Calculated properties

1. orthorhombic CoFeNiPd (Pmmm, No. 47), +3% uniaxial strain along [010]: BLYP magnetic moment 1.38 μB per atom; vs measured: unstrained Fe0.25Co0.25Ni0.25Pd0.25 (alloy, Fm-3m): saturation moment per atom 1.458 μB (50 K, isothermal magnetization curve)
2. L21 Co2MnSi, on the lattice of MnCo2Ge: PW91 magnetic moment 1.25 μB per atom; vs measured: unstrained Co2MnSi (full-Heusler, Fm-3m): saturation moment per atom 1.27 μB (bulk)
3. cubic AlFe3Si (Pm-3m, No. 221): GGA-PBE magnetic moment 1.10 μB per atom
4. L12 FePt3 (Pm-3m, No. 221): GGA-PBEsol (remark: not the ground state) magnetic moment 1.02 μB per atom; vs measured: FePt3 (disordered, Fm-3m): saturation moment per atom 1 μB (disordered by plastic deformation, 24.9 at.% Fe)
5. hexagonal InMnO3 (P6_3/mmc, No. 194), spins ferromagnetic: LDA+U magnetic moment 0.80 μB per atom
6. orthorhombic Fe2NiPt (Pmmm, No. 47), +2% biaxial strain in the (001) plane: GGA-PBEsol magnetic moment 1.62 μB per atom
7. tetragonal Fe2Pd3Pt2 (I4/mmm, No. 139): WC magnetic moment 0.96 μB per atom
8. trigonal gadolinium orthoaluminate (GdAlO3) (P3m1, No. 156): PBE+U magnetic moment 1.40 μB per atom
9. trigonal CoCuNi (P3m1, No. 156), -1.6% uniaxial strain along [11-20]: GGA-PBE magnetic moment 0.73 μB per atom
10. orthorhombic CCoMnSe (Pmn2_1, No. 31), on the lattice of CoMnCTe: r2SCAN meta-GGA (remark: doubtful) magnetic moment 0.60 μB per atom
11. EuTiO3 (I4/mcm), +1.2% biaxial strain in the (001) plane: DFT-LDA magnetic moment 1.36 μB per atom; vs measured: unstrained EuTiO3 (perovskite, slightly tetragonal at low temperature, I4/mcm): saturation moment per atom 1.346 μB (powder, SQUID magnetometry)
12. hexagonal ordered CoNiSi0.5Ge0.5 (P-6m2, No. 187): GGA-PBEsol magnetic moment 0.08 μB per atom
13. cubic manganese aluminum (MnAl) (Pm-3m, No. 221): DFT-LDA magnetic moment 0.89 μB per atom
14. rhombohedral Cr4N8Nb3Zr (R3m, No. 160), at 10 GPa: DFT-LDA magnetic moment 0.40 μB per atom
15. MnPS3 (C2/m), +2% biaxial strain in the (001) plane: r2SCAN meta-GGA magnetic moment 0.00 μB per atom
16. VHf2Se6 (P-3m1): DFT-LDA magnetic moment 0.12 μB per atom